Computed values

rock-salt SrTe in Fm-3m, +1.6% biaxial strain in the (001) plane by DFT-PBEsol → hole mass (harmonic mean over directions) 0.331 m_e, energy relative to the unstrained cell 4.956 meV/atom, mean in-plane stress, positive in tension 1.355 GPa
GaSrSiH in #156 by DFT-PBEsol (remark: doubtful: the gap is so narrow that the bands may be inverted) → hole mass (harmonic mean over directions) 0.518 m_e
CdTe, ε_biax = -1.5% in the (110) plane, all other strains zero by DFT-PBE → hole mass (harmonic mean over directions) 0.163 m_e [experiment: unstrained CdTe (F-43m): hole mass 0.72 mₑ (of the heavy hole)]
cubic SnBaO3, under 10 GPa pressure by DFT-PBE (remark: doubtful) → hole mass (harmonic mean over directions) 0.975 m_e
3C-SiC in #216, -1.6% [110] uniaxial strain by PBE+D3(BJ) → hole mass (harmonic mean over directions) 0.509 m_e, energy relative to the unstrained cell 4.053 meV/atom, uniaxial stress, positive in tension -7.767 GPa [experiment: unstrained SiC (3C, F-43m): hole mass 0.45 m_e]
cubic Rb2Se by PBEsol+SOC → hole mass (harmonic mean over directions) 2.429 m_e
BeCdSSe in #156 by DFT-PBE → hole mass (harmonic mean over directions) 0.370 m_e
2H-SnS2 in P-3m1, -2% biaxial strain in the (0001) plane by optB86b-vdW → hole mass (harmonic mean over directions) 0.553 m_e, energy relative to the unstrained cell 8.877 meV/atom, mean in-plane stress, positive in tension -3.113 GPa
LiAsO3 in #167 by RPBE (remark: doubtful) → hole mass (harmonic mean over directions) 3.610 m_e
GeC in #166, +1% [1-100] uniaxial strain by DFT (LDA) → hole mass (harmonic mean over directions) 0.315 m_e
InScYN3 in #107 by DFT (r2SCAN) → hole mass (harmonic mean over directions) 0.407 m_e
AlB2P2As in #119 by WC → hole mass (harmonic mean over directions) 0.282 m_e, shear modulus (Hill average) 88.24 GPa, Young's modulus (Hill average) 214.1 GPa, elastic constant C11 254.6 GPa, elastic constant C12 32.07 GPa
NaCl by WC → hole mass (harmonic mean over directions) 1.281 m_e
ZnGeN2 in #166, +2.4% (0001) biaxial strain by DFT-PBEsol → hole mass (harmonic mean over directions) 0.638 m_e, shear modulus (Hill average) 82.18 GPa, Young's modulus (Hill average) 214.2 GPa, elastic constant C11 362.5 GPa, elastic constant C12 104.7 GPa
GaBNP in #156, +1.2% (0001) biaxial strain by DFT-PBE → hole mass (harmonic mean over directions) 0.376 m_e, energy relative to the unstrained cell 4.159 meV/atom, mean in-plane stress, positive in tension 4.472 GPa
AlInSc2N4 in #160 by DFT (LDA) → hole mass (harmonic mean over directions) 0.628 m_e